r²SCAN+D4 run on α-GeSe (Pnma) finished: magnetic moment = 0.00 μB per atom
r²SCAN+rVV10 run on SnI2 (I41/amd) finished: density = 5.02 g/cm³, cohesive energy = 2.61 eV/atom; vs observed: SnI2 (C2/m): density = 5.29 g/cm³, cohesive energy = 2.43 eV per atom (298 K)
r2SCAN run on O6SU (P3_1, no. 144) finished: volume = 16.8 Å³ per atom; vs observed: O6SU (P21/c): volume = 15.08 Å³/atom (diffraction)
optB86b-vdW run on 3R-InSe finished: density = 5.42 g/cm³, energy above competing phases = -16 meV/atom; vs observed: density = 5.53 g/cm³ (rhombohedral)
r²SCAN, from the optical spectrum run on AlO5Ti2 (Cmcm, no. 63) finished: plasma energy of the free electrons = 1.54 eV
r2SCAN run on KTe2Tl (I4/mcm, no. 140) finished: electronic permittivity = 10.18
r²SCAN+rVV10 run on 2H-MoTe2 (P63/mmc) finished: electron effective mass = 0.56 electron masses
r²SCAN+D4 run on GeO4W (C2/c, no. 15) finished: computed band gap = 0.00 eV